r2SCAN+rVV10 run on GeSe₀.₃₇₅S₀.₆₂₅ [Pnma], random mixed crystal finished: average volume per atom = 22 Å³ per atom
DFT (r2SCAN) run on ZnS₀.₈₉₁Se₀.₁₀₉ [F-43m], random mixed crystal finished: average volume per atom = 20 Å³ per atom
r2SCAN+rVV10 run on SbAs₃Se₆ [P2₁/m] finished: average volume per atom = 26 Å³ per atom
r2SCAN+rVV10 run on α-tin monosulfide finished: average volume per atom = 25 Å³ per atom [experiment: volume 24.19 Å³/atom (diffraction)]
DFT (r2SCAN) run on Ba₂Pt₃O₈ [C2/m] finished: average volume per atom = 15 Å³ per atom
DFT (r2SCAN) run on Cu2GeSe1.467S1.533 [Imm2], random alloy finished: average volume per atom = 20 Å³ per atom
r2SCAN+U run on Zn₀.₇₅Fe₀.₂₅Ta₂O₆ [P4₂/mnm], random mixed crystal finished: average volume per atom = 12 Å³ per atom
r2SCAN+U run on InV₃O₈ [P1] finished: average volume per atom = 12 Å³ per atom
DFT (r2SCAN) run on Lu1.3Sc0.7Si2O7 [C2/m], random alloy finished: average volume per atom = 12 Å³ per atom
DFT (r2SCAN) run on Sc₀.₃₇₅Gd₀.₆₂₅AlO₃ [Pnma], random mixed crystal finished: average volume per atom = 10 Å³ per atom
DFT (r2SCAN) run on Ti₂GaC₀.₅N₀.₅ [P6₃/mmc], random mixed crystal finished: average volume per atom = 13 Å³ per atom
DFT (r2SCAN) run on TiIr₀.₅Cu₀.₅Si [Pnma], random mixed crystal finished: average volume per atom = 14 Å³ per atom
r2SCAN+rVV10 run on Ga₀.₅₀₈In₀.₄₉₂P [F-43m], random mixed crystal finished: average volume per atom = 23 Å³ per atom
DFT (r2SCAN) run on calcium stannate [R-3] finished: average volume per atom = 13 Å³ per atom [experiment: volume 13.29 Å³/atom (diffraction)]
DFT (r2SCAN) run on Rh₀.₂₅₄Ag₀.₇₄₆ [Fm-3m], random mixed crystal finished: average volume per atom = 16 Å³ per atom
DFT (r2SCAN) run on skutterudite iridium triarsenide finished: average volume per atom = 19 Å³ per atom [experiment: volume 18.97 Å³/atom (diffraction)]
DFT (r2SCAN) run on Lu2Ti1.8Sn0.2O7 [Fd-3m], random alloy (remark: The cell didn't keep the structure that is given, since the atoms of one kind of site moved 0.20 Å together, so its values are those of a distorted form) finished: average volume per atom = 12 Å³ per atom
DFT (r2SCAN) run on Zr₀.₂₅Sc₀.₇₅Ni₂Sn [Fm-3m], random mixed crystal finished: average volume per atom = 15 Å³ per atom
r2SCAN+rVV10 run on SrCaIrAl [R3m] finished: average volume per atom = 30 Å³ per atom
DFT (r2SCAN) run on Ta₂B₀.₂₅Co₀.₇₅ [I4/mcm], random mixed crystal finished: average volume per atom = 15 Å³ per atom
DFT (r2SCAN) run on Zr₀.₇₅Ti₀.₂₅ [P6₃/mmc], random mixed crystal finished: average volume per atom = 22 Å³ per atom
DFT (r2SCAN) run on Ca4Ir0.75Pd0.25O6 [R-3c], random alloy finished: average volume per atom = 13 Å³ per atom
DFT (r2SCAN) run on Hf₀.₀₇₁Sn₀.₉₂₉O₂ [P4₂/mnm], random mixed crystal finished: average volume per atom = 12 Å³ per atom
r2SCAN+rVV10 run on AgInTeSe [I-42d], random mixed crystal finished: average volume per atom = 30 Å³ per atom
DFT (r2SCAN) run on MgTi3N4 [Cmmm] finished: average volume per atom = 10 Å³ per atom
r2SCAN+U run on CaV0.5Ti0.5O3 [Pnma], random alloy finished: average volume per atom = 11 Å³ per atom
r2SCAN+U run on MgV₄O₈ [C2] finished: average volume per atom = 11 Å³ per atom
DFT (r2SCAN) run on Mg₇Al₂₂O₄₀ [Cm] finished: average volume per atom = 9 Å³ per atom
r2SCAN+U run on Ni1.25Mg0.75V2O7 [P21/c], random alloy finished: average volume per atom = 11 Å³ per atom
r2SCAN+rVV10 run on SrMg₂SbAs [P-3m1], random mixed crystal finished: average volume per atom = 27 Å³ per atom
r2SCAN+U+rVV10 run on CaCo₂Cl₆ [C2/m] finished: average volume per atom = 26 Å³ per atom
r2SCAN+U+rVV10 run on Li2NiCl5 [Cmcm] finished: average volume per atom = 20 Å³ per atom